Calculated properties

With LDA, we obtain for Be2TeS (P2/m) (remark: doubtful) an orientationally averaged effective hole mass (harmonic average) of 0.383 m_e.
Calculations on V₄C₃ (C2/m) with WC (remark: doubtful: it includes the strain energy of another functional's geometry) yield an E − E(Cmmm) of 33.29 meV atom⁻¹.
Calculations on CoTi₅ (P4/mmm) with PBEsol+SOC yield a net magnetic moment μ of 0.0 Bohr magnetons per atom.
Calculations on YZr2Ni2 (I4/mmm) with HSE yield an electronic density of states near the Fermi level (within about 0.2 eV) of 0.562 states/eV per atom, a Hill-averaged shear modulus GH of 42.56 GPa, a modulus of elasticity (Hill average) of 112.2 GPa, an elastic stiffness coefficient c11 of 173.3 GPa, an elastic stiffness coefficient c12 of 67.70 GPa and an elastic stiffness coefficient c13 of 81.14 GPa.
With OFR2, we obtain for SrSi (Pnma) an average volume per atom of 27 Å³/atom. In experiments on SrSi (Cmcm), the volume is 27.64 Å³/atom (diffraction).
Calculations on TaSr₂NO₃ (Cmcm) with SevenNet-0 (machine-learned potential) yield a heat of formation of -2.6 eV per atom.
Calculations on PtRuP (F4̄3m) with SevenNet-l3i5 (machine-learned potential) yield an aggregate compressional wave velocity VP of 4.854 km/s, a speed of sound (shear waves, polycrystal) of 1.790 km/s and a θD from the mean sound velocity of 244.8 K.
Calculations on Na2Ca2AsP (P-4m2) with GGA-PBEsol (remark: doubtful) yield a CBM effective mass of 0.35 m_e.
Calculations on LuCsSSe (R3m) with GGA-PBEsol yield a CBM effective mass of 0.45 m_e.
Calculations on Mg₂Cu₄SiGeS₈ (Pm) with r²SCAN yield an orientationally averaged effective hole mass (harmonic average) of 0.779 m_e.
With r²SCAN, we obtain for MgLiKTe₂ (P3m1) a CBM effective mass of 0.23 m_e.
Calculations on ZnGaScO₄ (R3m) (with the lattice vectors of InGaZnO₄) with r²SCAN yield a nearest-neighbor distance averaged over all atoms of 1.986 Å and a mean Sc-site bond distance (CN = 6) of 2.162 Å.
With LAK, we obtain for Cu₂AgAu (P4/mmm) an electronic density of states near the Fermi level (within about 0.2 eV) of 0.266 states/eV per atom and a mean Fermi velocity ⟨vF⟩ of 9.340 10⁵ m/s.
With optB86b-vdW, we obtain for ordered PbSe₀.₅S₀.₅ (C2/m) (remark: doubtful) a CBM effective mass of 0.14 m_e.
Calculations on HgPbF6 (R-3) with RPA@r2SCAN (remark: doubtful: it includes the strain energy of another functional's geometry) yield a heat of formation of -1.7 eV per atom.
With r2SCANh+SOC, we obtain for Pb₃Ge₂S₃Se₂ (R3m) (with the lattice vectors of Pb₃Sn₂S₃Se₂) (remark: doubtful: the cells may differ in a second way, such as a distortion that only some of them made, so their differences needn't come from the stated change) a computed bandgap energy of 1.1 eV.
Calculations on MoPtCu (P-6m2) with PET-OMAD-S (machine-learned potential) yield a compression modulus of 246 GPa.
With r²SCAN, we obtain for AuNa₂KO₂ (Pnnm) a heat of formation of -1.2 eV per atom.
Calculations on AlWTi (P6₃/mmc) with LDA yield a heat of formation of -0.2 eV per atom.
With GGA-PBEsol, we obtain for RuPd₃Si₈ (Pm3̄m) a lowest Γ-point phonon frequency excluding acoustic modes (imaginary reported as negative) of 102.0 cm^-1.
With PET-OMat-S (machine-learned potential), we obtain for Al₂In₃As₄Sb (R3m) a heat of formation of -0.2 eV per atom.
Calculations on MoCoRh5Pb (Pmmm) (on the lattice of MoCoRh5Ga) with GGA-PBEsol yield a lowest Γ-point phonon frequency excluding acoustic modes (imaginary reported as negative) of 118.6 cm^-1.
With PET-MAD-S 1.6 (machine-learned potential), we obtain for K2SrSnTe4 (I-42m) a Hill-averaged shear modulus GH of 4.98 GPa, a modulus of elasticity (Hill average) of 13.59 GPa, an elastic stiffness coefficient c11 of 28.60 GPa, an elastic stiffness coefficient c12 of 5.28 GPa, an elastic stiffness coefficient c13 of 10.83 GPa and an elastic stiffness coefficient c33 of 46.12 GPa.
Calculations on Sc₂YLa₃Se₃S₃ (Cm) with GGA-PBEsol yield a lowest Γ-point phonon frequency excluding acoustic modes (imaginary reported as negative) of 90.53 cm^-1.